{"formula": "TiZrN2I2", "sg": "Pmm2, No. 25", "xc": "PBE+D3(BJ)", "density [g/cm³]": 5.253, "mean distance to the nearest neighbour [Å]": 2.336, "lattice constant a [Å]": 3.626, "lattice constant b [Å]": 4.015, "lattice constant c [Å]": 9.138, "mean distance from the I site to its 2 nearest neighbours [Å]": 2.883}
{"formula": "Ga3Ge2", "sg": "P4/mbm", "xc": "r²SCAN", "density [g/cm³]": 6.069, "mean distance to the nearest neighbour [Å]": 2.676, "lattice constant a [Å]": 6.959, "lattice constant c [Å]": 4.005}
{"formula": "VTaS5", "sg": "I4mm, No. 107", "xc": "GGA-PBEsol", "density [g/cm³]": 3.009, "mean distance to the nearest neighbour [Å]": 2.210, "lattice constant a [Å]": 6.249, "lattice constant c [Å]": 11.08, "mean distance from the S site to its 2 nearest neighbours [Å]": 2.266}
{"formula": "TaWCN", "sg": "P3m1", "xc": "GGA-PBEsol", "density [g/cm³]": 15.36, "mean distance to the nearest neighbour [Å]": 2.198, "lattice constant a [Å]": 2.902, "lattice constant c [Å]": 5.794, "mean distance from the W site to its 6 nearest neighbours [Å]": 2.198}
{"formula": "K6ZnS4", "sg": "P63mc", "xc": "r²SCAN", "density [g/cm³]": 2.243, "mean distance to the nearest neighbour [Å]": 2.819, "lattice constant a [Å]": 9.792, "lattice constant c [Å]": 7.634, "mean distance from the K site to its first shell of neighbours [Å]": 3.546, "experiment": "a = 9.779, c = 7.623 Å (powder X-ray diffraction)"}
{"formula": "Cu3Ag2Se4", "sg": "P-43m, No. 215", "case": "-1.6% biaxial strain in the (001) plane", "xc": "GGA-PBEsol", "density [g/cm³]": 6.381, "mean distance to the nearest neighbour [Å]": 2.478, "shortest distance from Se to its first shell of neighbours [Å]": 2.470, "longest distance from Se to its first shell of neighbours [Å]": 2.493, "strain normal to the (001) plane [%]": 2.623}
{"formula": "SbNb2AsO10", "sg": "Pm, No. 6", "xc": "r²SCAN", "density [g/cm³]": 4.965, "mean distance to the nearest neighbour [Å]": 1.864, "lattice constant a [Å]": 3.855, "lattice constant b [Å]": 3.729, "lattice constant c [Å]": 12.63, "β of the conventional cell [°]": 92.05}
{"formula": "B2 ZnMn", "case": "-3.6% biaxial strain in the (001) plane", "xc": "GGA-PBE", "density [g/cm³]": 7.209, "mean distance to the nearest neighbour [Å]": 2.628, "shortest distance from Zn to its first shell of neighbours [Å]": 2.628, "longest distance from Zn to its first shell of neighbours [Å]": 2.628, "strain normal to the (001) plane [%]": 7.696}
{"formula": "TiHfC", "sg": "R3m, No. 160", "xc": "GGA-PBE", "density [g/cm³]": 8.898, "mean distance to the nearest neighbour [Å]": 2.175, "lattice constant a [Å]": 3.199, "lattice constant c [Å]": 15.06, "mean distance from the Hf site to its 3 nearest neighbours [Å]": 2.271}
{"formula": "Ru8GeSi7", "sg": "Cm", "xc": "GGA-PBEsol", "density [g/cm³]": 8.322, "mean distance to the nearest neighbour [Å]": 2.436, "lattice constant a [Å]": 12.67, "lattice constant b [Å]": 5.891, "lattice constant c [Å]": 5.761, "β of the conventional cell [°]": 90.17}
{"formula": "Hf2Si3C5", "sg": "R3m, No. 160", "xc": "GGA-PBE", "density [g/cm³]": 6.551, "mean distance to the nearest neighbour [Å]": 1.950, "lattice constant a [Å]": 3.279, "lattice constant c [Å]": 40.93, "mean distance from the Hf site to its 4 nearest neighbours [Å]": 2.126}
{"formula": "Li3Mg", "sg": "P6_3/mmc, No. 194", "xc": "GGA-PBE", "density [g/cm³]": 0.926, "mean distance to the nearest neighbour [Å]": 3.040, "lattice constant a [Å]": 6.108, "lattice constant c [Å]": 5.008, "mean distance from the Li site to its 12 nearest neighbours [Å]": 3.057}
{"formula": "1T-hafnium ditelluride", "xc": "r2SCAN+D3(BJ)", "density [g/cm³]": 7.818, "mean distance to the nearest neighbour [Å]": 2.878, "lattice constant a [Å]": 3.968, "lattice constant c [Å]": 6.755, "mean distance from the Te site to its 3 nearest neighbours [Å]": 2.878, "experiment": "a = 3.949, c = 6.651 Å (octahedral coordination)"}
{"formula": "Cu2ZnSnO4", "sg": "P4mm", "xc": "rev-vdW-DF2", "density [g/cm³]": 5.375, "mean distance to the nearest neighbour [Å]": 2.001, "lattice constant a [Å]": 3.867, "lattice constant c [Å]": 7.752, "mean distance from the Zn site to its 4 nearest neighbours [Å]": 1.978}
{"formula": "2H-tungsten disulfide", "sg": "P6_3/mmc, No. 194", "xc": "rev-vdW-DF2", "density [g/cm³]": 7.627, "mean distance to the nearest neighbour [Å]": 2.417, "lattice constant a [Å]": 3.171, "lattice constant c [Å]": 12.40, "mean distance from the S site to its 3 nearest neighbours [Å]": 2.417, "experiment": "density 7.5 g/cm³ (hexagonal, 298 K), a = 3.154, c = 12.362 Å (tungstenite)"}
{"formula": "La2SbO2", "sg": "I4/mmm, No. 139", "xc": "GGA-PBEsol", "density [g/cm³]": 6.446, "mean distance to the nearest neighbour [Å]": 2.599, "lattice constant a [Å]": 4.005, "lattice constant c [Å]": 13.86, "mean distance from the Sb site to its 20 nearest neighbours [Å]": 3.847, "experiment": "a = 4.067, c = 13.705 Å (anti-ThCr2Si2 type tetragonal, powder)"}